- B2 LaMg: HSEsol cell volume per atom 30.6 Å³/atom; vs measured: volume = 31.29 Å³/atom (diffraction)
- K2NiF4-type distrontium titanate: PBE0 maximum Gamma-point phonon wavenumber with the LO-TO correction 730 cm-1
- Heusler Co2FeSi: r²SCAN formation energy from the elements -0.42 eV per atom; vs measured: formation enthalpy = -154 kJ/mol (powder, 298 K, high-temperature direct synthesis calorimetry)
- 211 MAX phase Ta2AlC: BEEF-vdW (remark: the same as without the splitting, since it is a metal in BEEF-vdW) maximum Gamma-point phonon wavenumber with the LO-TO correction 658 cm-1
- epsilon-Cu3Sn in Cmcm, orthorhombic: BLYP lattice parameter a 5.661 Å, lattice constant b 52.509 Å, lattice parameter c 4.302 Å; vs measured: a = 5.52, b = 47.79, c = 4.333 Å (293 K, diffraction, on the paper's own axes)
- grossular garnet Ca3Al2Si3O12: r2SCAN+rVV10 lattice parameter a 11.816 Å; vs measured: a = 11.87 Å (grossularite)
- CaF2 in Fm-3m: revPBE+D3 compression modulus 76 GPa; vs measured: bulk modulus = 81 GPa (fluorite, isothermal, zero pressure)
- Na2In2SiS6 in Cc: rev-vdW-DF2 cell volume per atom 24.9 Å³/atom; vs measured: volume = 24.43 Å³/atom (293 K, diffraction)
- CaAl2Si2O7(OH)2·H2O in Cmcm: r2SCAN+D3 cell volume per atom 8.8 Å³/atom; vs measured: volume = 8.88 Å³/atom (295 K, diffraction)
- barium manganese trioxide in P63mc, hexagonal: GGA-PBE spin moment per Mn atom 2.20 μ_B; vs measured: BaMnO3 (P63/mmc): ordered moment = 1.31 μB (for Mn, 1.7 K, neutron powder diffraction)
- defect chalcopyrite HgGa2Se4 in I-4, on the r2SCAN+rVV10 structure: HSE06 with spin-orbit coupling calculated energy band gap 1.75 eV; vs measured: band gap = 1.95 eV
- C15 GdFe2: rVV10 lattice parameter a 7.305 Å; vs measured: a = 7.39 Å (MgCu2 type (C15), X-ray diffraction)
- dicalcium germanide in Pnma, orthorhombic: B3LYP calculated E_g^dir 1.35 eV
- Tl4Nb2S11 in P-1, on the r2SCAN+rVV10 structure: an optimally tuned hybrid with spin-orbit coupling calculated E_g^dir 2.03 eV
- Nb5Ga3 in I4/mcm: r²SCAN lattice parameter a 10.319 Å, lattice parameter c 5.053 Å; vs measured: a = 10.306, c = 5.07 Å (W5Si3 type)
- inverse spinel ferrous orthotitanate in Imma, orthorhombic: PBE+U cell volume per atom 11.5 Å³/atom; vs measured: Fe2TiO4 (Fd-3m): volume = 11.14 Å³/atom (diffraction)